A neutral missing lanthanum atom in LaRhAl5 (P4/mmm, No. 123) (28-site supercell) was studied in HSE12s, where its average DOS within approximately ±0.4 eV of the Fermi level equals 0.301 states/eV per atom.

Within PBEsol+DMFT, a (11-20) film of Mn3N (thickness ≈ 8 Å, Re substituted for the outermost Mn) is found to have a largest persistent d-electron local moment in the paramagnet of 0.315 μ_B, an instantaneous d-shell moment (maximum over sites) of 2.074 μ_B and a QP mass enhancement of 1.273.

Within vdW-DF2, a substitutional cadmium impurity at the zinc site (site 1 of 3) in Mg2Zn5O7 (C2/m, No. 12) (site fraction 1/15) (remark: doubtful: it includes the strain energy of another functional's geometry) is found to have a substitution energy E_sub of 1.13 eV.

A substitutional germanium impurity at the indium site (site 4 of 8) in In4TeSe2S (Pm, No. 6) (site fraction 1/16) was studied in optPBE-vdW, where its substitution energy E_sub equals 1.30 eV.

A substitutional zinc impurity at the germanium site in Ni5GeSi (P4/mmm, No. 123) (site fraction 1/4) was studied in GGA-PBEsol, where its substitution energy E_sub equals 1.00 eV.

Within optB88-vdW, a substitutional chromium impurity at the vanadium site in tetragonal zircon BVO (site fraction 1/6) is found to have a total spin moment ms of the cell of 1 μ_B and a max. atomic spin moment ms of 0.779 μ_B.

A neutral germanium-on-palladium antisite defect in SrPdRhGe2 (P4/nmm, No. 129) (30-atom supercell, referenced to the pure elements) was studied in HSE06 hybrid DFT (remark: doubtful: it includes the strain energy of another functional's geometry), where its energy of formation equals 1.00 eV.

Cu2Al (P-3m1) was studied in EAM (force field), where its volume equals 11.5 Å3/atom.

CoMnS3 (P21/m, No. 11) was studied in HISS, where its average DOS within approximately ±0.2 eV of the Fermi level equals 0.207 states/eV per atom, its spin polarization near EF equals 100 % and its max. atomic spin moment ms equals 3.747 μ_B.

Within r2SCAN meta-GGA, ScCu4In (F-43m, No. 216) is found to have a lattice constant a of 7.015 Å.

Within HSE06 hybrid DFT, the (010) surface plane of Ti6CoCu5 (Cmm2, No. 35) (t_film = 19.4 Å) is found to have a calculated band-gap energy of 0.00 eV.

A substitutional cadmium impurity at the cobalt site in delafossite PtCoO2 (site fraction 1/7) was studied in OFR2 (remark: doubtful), where its average DOS within approximately ±0.4 eV of the Fermi level equals 0.503 states/eV per atom.

Ga substituting for Al in LaAg6Al2 (P4/mmm) (1 in 8) was studied in r2SCAN meta-GGA, where its substitution energy E_sub equals -0.18 eV.

A substitutional arsenic impurity at the tellurium site (site 1 of 5) in MgCd5SeTe5 (Pm, No. 6) (site fraction 1/10) was studied in PET-OMat-S (machine-learned potential), where its substitution energy E_sub equals 1.18 eV.

A substitutional germanium impurity at the nitrogen site (site 3 of 3) in Y2C3N6 (C2/m, No. 12) (site fraction 1/18) was studied in GGA-PBEsol, where its total spin moment ms of the cell equals 1 μ_B and its max. atomic spin moment ms equals 0.083 μ_B.

Within r2SCAN+D3(BJ)-ATM, the (11-20) surface of Ag5Al3 (R3m) (5.8 Å film) is found to have a WF of 4.11 eV.

Ga2AlNAs2 (Cm, No. 8) was studied in HSE06 hybrid DFT (remark: doubtful), where its calculated minimum direct energy gap equals 0.334 eV.

Within HISS, Nb5S2 (P-1, No. 2) is found to have an average DOS within approximately ±0.4 eV of the Fermi level of 0.510 states/eV per atom.

Within GGA-PBEsol, a substitutional arsenic impurity at the antimony site in BaSrAg2Sb2 (P-3m1, No. 164) (site fraction 1/8) is found to have a substitution energy E_sub of 0.04 eV.

Within r2SCAN meta-GGA, Sc6Ag5Bi (Immm, No. 71) is found to have a lattice constant a of 4.888 Å, a b of 6.897 Å and a unit-cell edge length c of 14.78 Å.

A substitutional nickel impurity at the platinum site (10-fold site) in MoPt2Si3 (Pmc21, No. 26) (site fraction 1/8) was studied in GGA-PBEsol, where its average DOS within approximately ±0.4 eV of the Fermi level equals 0.230 states/eV per atom.

The (110) surface of Heusler TiPd2Al (Fm-3m) (6.6 Å film) was studied in r2SCAN+SOC, where its calculated band-gap energy equals 0.00 eV.

A neutral silver-on-gallium antisite defect in AgCu2GaS4 (Pmn21, No. 31) (32-site supercell) was studied in HSE06 hybrid DFT, where its average DOS within approximately ±0.4 eV of the Fermi level equals 0.514 states/eV per atom.

MnSb2S4 (P-1) was studied in TM (remark: not the ground state), where its max. atomic spin moment ms equals 4.305 μ_B.

AgCd2InS4 (Cm, No. 8) was studied in SCAN+rVV10, where its calculated maximum gap around the Fermi energy equals 0.473 eV and its calculated energy gap between occupied and unoccupied states equals 0.473 eV.

The (010) surface plane of Ru3Co2Cu (Amm2, No. 38) (t_film = 5.2 Å) was studied in r2SCAN meta-GGA (remark: doubtful), where its magnetization M equals 0.89 μB per atom.

dititanium carbide (Fd-3m, No. 227) was studied in HSEsol, where its average DOS within approximately ±0.4 eV of the Fermi level equals 0.316 states/eV per atom.

AgInTe2 (R3m) was studied in PET-MAD-S 1.6 (machine-learned potential), where its volume equals 34.1 Å3/atom. When AgInTe2 (I-42d) is measured, the volume is 33.02 Å³/atom (diffraction).

Within HSE06 hybrid DFT, TaNi3Al2 (P4/mmm, No. 123) is found to have an average DOS within approximately ±0.4 eV of the Fermi level of 0.482 states/eV per atom.

Within rev-vdW-DF2, TeSe5 (C2, No. 5) is found to have a calculated band-gap energy of 0.27 eV.

Within GGA-PBEsol, a substitutional silicon impurity at the oxygen site (next to 4 La) in lanthanum zirconate pyrochlore (site fraction 1/28) is found to have a substitution energy E_sub of 10.85 eV.

Within HSE06 hybrid DFT, Ba2Pt2InSnGe4 (P4mm) is found to have a volume of 23.3 Å3/atom.